DFT results

formula, space group, experiment, functional, mean atomic volume [Å³/atom]
AlNbO4, Pbcn, -, r²SCAN+D3(BJ), 10.0
3R-TaS2, #160, TaS2 (Fmm2): volume = 35.06 Å³/atom (diffraction), PBE+rVV10L, 19.7
Hf2Te2HF3, #69, -, PET-MAD-S 1.6 (machine-learned potential), 23.4
CaBi2, #63, volume = 30.82 Å³/atom (diffraction), DFT-PBE, 32.0
Nb2VCN2, I4/mmm, -, PBE+rVV10L, 10.4
Pd4S, #114, -, DFT (LDA), 14.1
Ba2ScNbO6, #123, -, MACE-MPA-0 (machine-learned potential), 14.6
KSbO3, R-3, volume = 15.11 Å³/atom (diffraction), DFT (LDA), 15.1
Hf5CP3N, #8, -, DFT-PBE, 15.9
B1 LiCl, -, volume = 17.00 Å³/atom (diffraction), DFT-PBEsol, 16.2
rock-salt HfC, -, -, DFT-PBE, 12.6
Pb3HgSeTe3, #38, -, SevenNet-0 (machine-learned potential), 34.2
In5GaAl2P8, #42, -, DFT-PBE, 24.6
beta-AgMgSb, -, AgMgSb (I-4c2): volume = 22.27 Å³/atom (diffraction), MACE-MPA-0 (machine-learned potential), 22.8
Ag3NbTe2S2, #35, -, PET-OMAD-S (machine-learned potential), 28.5
TiTaNi2Al4, #25, -, DFT-PBEsol, 14.2
SrSnO3, #74, SrSnO3 (Pnma): volume = 13.13 Å³/atom (diffraction), rigid-ion Morse (force field), 13.4
Be4La2YScO10, #1, -, SevenNet-l3i5 (machine-learned potential), 11.1
Mo4S5Se3, Pm, -, PBE+D3(BJ), 18.2
TaNbCS, Imm2, -, MACE-MPA-0 (machine-learned potential), 13.6
body-centered cubic Ta, -, volume = 18.01 Å³/atom (diffraction), DFT (r2SCAN), 18.1
Al2InGa9N12, Cm, -, SevenNet-0 (machine-learned potential), 11.8
InAlN2, #31, -, PET-OMat-S (machine-learned potential), 13.1
CsRb3H4, #221, -, DFT (r2SCAN), 28.6